Within PBEsol, MgGeN2 in R3m ((0001) plane strained biaxially by -0.75%) is found to have a unit cell dimension a of 3.176 Å, a c of 16.24 Å, a volumetric mass density of 4.385 g cm⁻³, a nearest-neighbor distance averaged over all atoms of 1.870 Å, a shortest center-to-vertex distance in the Mg coordination polyhedron of 1.984 Å and a maximum distance from Mg to its first-shell neighbors of 2.141 Å. As measured, unstrained MgGeN2 (Pna21) has a density of 4.41 g/cm³ (X-ray density, X-ray powder diffraction).
A sheet of ThTe2I2 was studied in r2SCAN, where its unit cell dimension a equals 7.852 Å, its b-axis length equals 14.43 Å, its nearest-neighbor distance averaged over all atoms equals 3.005 Å and its thickness excluding van der Waals radii equals 4.942 Å.
A two-dimensional crystal of vanadium tin sulfide VSnS4 (in-plane uniaxial ε = -2%, ⊥ shortest lattice translation) was studied in PBEsol, where its unit cell dimension a equals 3.420 Å, its b-axis length equals 6.097 Å, its nearest-neighbor distance averaged over all atoms equals 2.391 Å, its thickness excluding van der Waals radii equals 2.894 Å, its shortest center-to-vertex distance in the S coordination polyhedron equals 2.345 Å and its maximum distance from S to its first-shell neighbors equals 2.555 Å.
Within PBEsol, ordered Ge0.5Si0.5O2 in P21 ((001) plane strained biaxially by -0.5%) is found to have a unit cell dimension a of 4.968 Å, a b-axis length of 5.008 Å, a c of 7.038 Å, a volumetric mass density of 3.124 g cm⁻³, a nearest-neighbor distance averaged over all atoms of 1.665 Å and a shortest center-to-vertex distance in the Ge coordination polyhedron of 1.743 Å.
wurtzite LiBr in P63mc (-1.5% uniaxial strain along [1-100]) was studied in PBEsol, where its unit cell dimension a equals 4.099 Å, its c equals 6.639 Å, its volumetric mass density equals 2.954 g cm⁻³, its nearest-neighbor distance averaged over all atoms equals 2.508 Å, its shortest center-to-vertex distance in the Li coordination polyhedron equals 2.508 Å and its maximum distance from Li to its first-shell neighbors equals 2.519 Å. Measurements on unstrained LiBr (Fm-3m) find a density of 3.47 g/cm³ (single crystal, 298 K).
the palladium selenide Pd4Se in P-421c was studied in r2SCAN, where its unit cell dimension a equals 5.278 Å, its c equals 5.696 Å, its volumetric mass density equals 10.56 g cm⁻³, its nearest-neighbor distance averaged over all atoms equals 2.472 Å, its shortest center-to-vertex distance in the Pd coordination polyhedron equals 2.472 Å and its maximum distance from Pd to its first-shell neighbors equals 3.142 Å. When Pd4Se (P-421c) is measured, a = 5.23, c = 5.646 Å and the density is 10.74 g/cm³ (pycnometry).
HgCo3OF6 in Cmc21 was studied in PBE+U, where its unit cell dimension a equals 7.152 Å, its b-axis length equals 12.36 Å and its c equals 6.169 Å.
Within PBE+U, the sodium strontium vanadium fluoride NaSrV2F11 in I4/m is found to have a unit cell dimension a of 7.978 Å and a c of 11.11 Å.
Within PBE+D3(BJ), the hafnium zirconium sulfide Hf2ZrS6 in C2/m ((001) plane strained biaxially by -1%) is found to have a unit cell dimension a of 18.57 Å, a b-axis length of 3.575 Å, a c of 5.763 Å, a volumetric mass density of 5.561 g cm⁻³, a nearest-neighbor distance averaged over all atoms of 2.530 Å and a shortest center-to-vertex distance in the Hf coordination polyhedron of 2.527 Å.
ZnS2 in Pa-3 was studied in PBE, where its unit cell dimension a equals 5.997 Å, its volumetric mass density equals 3.988 g cm⁻³ and its nearest-neighbor distance averaged over all atoms equals 2.234 Å. Measurements on it find a = 5.954 Å.
Within r2SCAN, the potassium tantalum chloride K2TaCl6 in Fm-3m is found to have a unit cell dimension a of 9.870 Å, a volumetric mass density of 3.260 g cm⁻³, a nearest-neighbor distance averaged over all atoms of 2.644 Å, a shortest center-to-vertex distance in the K coordination polyhedron of 3.490 Å and a maximum distance from K to its first-shell neighbors of 3.490 Å. As measured, it has a = 9.979 Å (cubic K2PtCl6-type, 300 K, powder XRD). As measured, K2TaCl6 (phase not stated) has a density of 3.017 g/cm³.
Nb2W3 intermetallic in C2/m was studied in PBEsol, where its unit cell dimension a equals 13.20 Å, its b-axis length equals 4.516 Å, its c equals 2.760 Å, its volumetric mass density equals 15.03 g cm⁻³, its nearest-neighbor distance averaged over all atoms equals 2.730 Å and its β (conventional cell) equals 98.02 °.
Within PBE, ZrTa2W3C6 in Cm (+0.8% uniaxial strain along [010]) is found to have a unit cell dimension a of 16.33 Å, a b-axis length of 3.171 Å, a c of 5.468 Å, a volumetric mass density of 13.35 g cm⁻³, a nearest-neighbor distance averaged over all atoms of 2.171 Å and a shortest center-to-vertex distance in the C coordination polyhedron of 2.101 Å.
the lutetium lanthanum telluride LuLaTe6 in Amm2 ([100] axis strained uniaxially by -2.4%) was studied in PBE+D3(BJ), where its unit cell dimension a equals 4.204 Å, its b-axis length equals 4.392 Å, its c equals 25.56 Å, its volumetric mass density equals 7.596 g cm⁻³, its nearest-neighbor distance averaged over all atoms equals 3.097 Å and its shortest center-to-vertex distance in the Lu coordination polyhedron equals 3.123 Å.
Within PBE, the iron nickel silicide Fe3NiSi in P213 is found to have a unit cell dimension a of 6.100 Å.
Within PBE+U, the potassium cadmium iron fluoride KCdFeF6 in Imma is found to have a unit cell dimension a of 7.493 Å, a b-axis length of 7.736 Å and a c of 10.62 Å.
Within r2SCAN, TaWRu3Co3 in P4mm (-0.75% biaxial strain in the (001) plane) is found to have a unit cell dimension a of 3.714 Å, a c of 7.487 Å, a volumetric mass density of 13.59 g cm⁻³, a nearest-neighbor distance averaged over all atoms of 2.582 Å, a shortest center-to-vertex distance in the W coordination polyhedron of 2.601 Å and a maximum distance from W to its first-shell neighbors of 2.691 Å.
AlB3N4 in Pmm2 was studied in rev-vdW-DF2, where its unit cell dimension a equals 2.646 Å, its b-axis length equals 6.387 Å, its c equals 4.717 Å, its volumetric mass density equals 2.404 g cm⁻³, its nearest-neighbor distance averaged over all atoms equals 1.503 Å and its shortest center-to-vertex distance in the N coordination polyhedron equals 1.369 Å.
ordered Sc0.5In0.5N in R-3m (under an applied pressure of 4 GPa) was studied in PBEsol, where its unit cell dimension a equals 3.232 Å, its c equals 15.46 Å, its volumetric mass density equals 6.691 g cm⁻³, its nearest-neighbor distance averaged over all atoms equals 2.249 Å, its shortest center-to-vertex distance in the In coordination polyhedron equals 2.306 Å and its maximum distance from In to its first-shell neighbors equals 2.306 Å.
ordered Si0.5Ge0.5 in P-6m2 ((0001) plane strained biaxially by -1.6%) was studied in r2SCAN, where its unit cell dimension a equals 3.844 Å, its c equals 6.484 Å, its volumetric mass density equals 4.030 g cm⁻³, its nearest-neighbor distance averaged over all atoms equals 2.367 Å, its shortest center-to-vertex distance in the Ge coordination polyhedron equals 2.370 Å and its maximum distance from Ge to its first-shell neighbors equals 2.458 Å.
the zirconium selenide ZrSe2 in Pca21 (under an applied pressure of 7.5 GPa) was studied in r2SCAN, where its unit cell dimension a equals 6.621 Å, its b-axis length equals 6.217 Å, its c equals 6.272 Å, its volumetric mass density equals 6.411 g cm⁻³, its nearest-neighbor distance averaged over all atoms equals 2.610 Å and its mean distance between the Se site and its first-shell neighbors equals 2.704 Å. Measurements on ZrSe2 (hexagonal, P-3m1) at ambient pressure find a density of 5.48 g/cm³.
WMo2Si6 in C222 was studied in r2SCAN, where its unit cell dimension a equals 4.586 Å, its b-axis length equals 7.940 Å, its c equals 6.589 Å, its volumetric mass density equals 7.533 g cm⁻³, its nearest-neighbor distance averaged over all atoms equals 2.556 Å and its shortest center-to-vertex distance in the Si coordination polyhedron equals 2.547 Å.
PdNiGeSi in Pm ((001) plane strained biaxially by +3%) was studied in PBE, where its unit cell dimension a equals 5.831 Å, its b-axis length equals 3.451 Å, its c equals 5.883 Å, its volumetric mass density equals 7.457 g cm⁻³, its nearest-neighbor distance averaged over all atoms equals 2.397 Å and its shortest center-to-vertex distance in the Ge coordination polyhedron equals 2.446 Å.
Within PBE, the lutetium yttrium nickel antimonide LuY2Ni3Sb3 in P3m1 is found to have a unit cell dimension a of 4.477 Å, a c of 10.96 Å, a volumetric mass density of 7.802 g cm⁻³, a nearest-neighbor distance averaged over all atoms of 2.720 Å, a shortest center-to-vertex distance in the Sb coordination polyhedron of 2.677 Å and a maximum distance from Sb to its first-shell neighbors of 2.780 Å.
Within PBEsol, Zn3SSeTe in P3m1 is found to have a unit cell dimension a of 4.024 Å, a c of 9.866 Å, a volumetric mass density of 5.218 g cm⁻³ and a nearest-neighbor distance averaged over all atoms of 2.408 Å.
Within PBE+U, GdIr4Sn12 intermetallic in Im-3 is found to have a unit cell dimension a of 9.484 Å.
K4ZnAsP in R3m ([11-20] axis strained uniaxially by -1.5%) was studied in r2SCAN, where its unit cell dimension a equals 5.683 Å, its c equals 26.53 Å, its volumetric mass density equals 2.222 g cm⁻³, its nearest-neighbor distance averaged over all atoms equals 2.856 Å, its shortest center-to-vertex distance in the Zn coordination polyhedron equals 2.192 Å and its maximum distance from Zn to its first-shell neighbors equals 2.288 Å.
Y2FeAlO6 in Fm-3m was studied in PBE, where its unit cell dimension a equals 7.446 Å, its volumetric mass density equals 5.737 g cm⁻³ and its nearest-neighbor distance averaged over all atoms equals 2.009 Å.
the copper aluminum molybdenum oxide CuAlMo2O8 in P2 was studied in r2SCAN, where its unit cell dimension a equals 4.540 Å, its b-axis length equals 5.578 Å, its c equals 4.871 Å, its volumetric mass density equals 5.524 g cm⁻³, its nearest-neighbor distance averaged over all atoms equals 1.856 Å and its β (conventional cell) equals 90.03 °.
Within PBE, Zr4CoAu intermetallic in I422 is found to have a unit cell dimension a of 6.667 Å, a c of 5.342 Å, a volumetric mass density of 8.683 g cm⁻³ and a nearest-neighbor distance averaged over all atoms of 2.783 Å.
the rhenium nickel gallium germanide Re4Ni8Ga3Ge in R-3m was studied in PBE, where its unit cell dimension a equals 4.135 Å and its c equals 41.33 Å.
AgCrSSe in R3m was studied in PBE, where its unit cell dimension a equals 3.651 Å, its c equals 20.72 Å, its volumetric mass density equals 5.642 g cm⁻³, its nearest-neighbor distance averaged over all atoms equals 2.455 Å, its shortest center-to-vertex distance in the Se coordination polyhedron equals 2.562 Å and its maximum distance from Se to its first-shell neighbors equals 2.802 Å.